Simulation summary

PET-OMat-S (machine-learned potential) predicts that PbBiSbTe4 in I-4m2 (at 4 GPa) has a cell volume per atom of 33.3 Å³ per atom.
PBE gives fluorite-type LuH2 in Fm-3m (+0.5% biaxial strain in the (111) plane) a cell volume per atom of 10.6 Å³ per atom. Experiment gives unstrained LuH2 (Fm-3m) a volume of 10.62 Å³/atom (diffraction).